Cd3SnS2Te2 (space group P4/mmm, no. 123), at 2 GPa by GGA-PBEsol => atomic volume 23.8 Å^3/atom
BaHI (space group P4/nmm), +1.12% shear strain between [100] and [001] by LDA (VWN) => CBM effective mass 0.45 m_e
bcc Fe by r²SCAN => total magnetic moment per atom 2.65 Bohr magnetons per atom; vs observed: saturation moment per atom 2.2 μB (bcc)
Fe5Ni2 (space group C2/m, no. 12), +2.4% biaxial strain in the (001) plane by GGA-PBE => lattice constant a 17.19 Å, lattice constant b 4.030 Å, lattice parameter c 2.448 Å, crystal density 7.915 g/cm^3, mean NN distance 2.448 Å, minimum first-shell distance around Fe 2.448 Å
Co2PtPd (space group Pmmm, no. 47), +0.75% biaxial strain in the (001) plane by GGA-PBEsol => longest Pd bond length in the first coordination shell 2.659 Å, strain along the (001) plane normal -0.471 %
GaAlP2 (space group P3m1) by GGA-PBEsol => crystal density 3.247 g/cm^3, mean NN distance 2.359 Å, lattice constant a 3.847 Å, lattice parameter c 18.99 Å, average distance from the P site to its 4 nearest neighbors 2.362 Å
NaPO3 (space group R3m, no. 160) by rev-vdW-DF2 => lowest Γ-point phonon frequency excluding acoustic modes (imaginary reported as negative) -95.71 1/cm
CaZnO2 (space group P-4m2) by GGA-PBE => calculated band-gap energy 1.34 eV